First-principles data

With GGA-PBE, we obtain for LuInGaAlO6 (space group Cm) (+2.4% strain applied along the [010] axis) a maximum first-shell Lu–neighbour separation r_max of 2.430 Å and a mean lateral strain ε_lat of -0.418 %.

With LDA, we obtain for In2GaAlN4 (space group P1) (P1 configuration, 56% heteroatomic pairs) (remark: doubtful: it includes the strain energy of another functional's geometry) an energy per atom referenced to the Cm atomic arrangement of 0.603 meV per atom.

Calculations on Cd3Br4Cl2 (space group P-1) (-1.2% biaxial strain parallel to (100)) with r²SCAN (remark: doubtful) yield a harmonic mean of the directional hole effective masses of 1.193 m_0.

With GGA-PBE, we obtain for monoclinic Nb6C5 (space group C2/m) (-2.4% uniaxial strain along [100]) a DOS within ~0.4 eV of EF of 0.354 states/eV per atom, an energy relative to the unstrained structure of 8.739 meV per atom and a uniaxial stress σ (positive in tension) of -9.346 GPa.

With MACE-MPA-0+D3(BJ) (machine-learned potential), we obtain for MgCdZn2O4 (space group Amm2) a bulk modulus B0 of 102 GPa.

Calculations on NbTa5C6 (space group P-3m1) with GGA-PBE yield a formation energy of -0.65 eV per atom.

Calculations on alpha-quartz SiO2 (space group P3221) (-1.5% biaxial strain in the (0001) plane) with MS2 yield a calculated smallest valence-to-conduction band gap at the same k-point of 6.466 eV. Measurements on unstrained SiO2 (P42/mnm) find an optical gap of 8.75 eV (single crystal, 290 K, optical absorption threshold).

With HSE06@PBE, we obtain for cubic cadmium(II) fluoride a calculated smallest valence-to-conduction band gap at the same k-point of 5.732 eV. Experimentally, CdF2 (Fm-3m) has a smallest direct gap of 8.4 eV.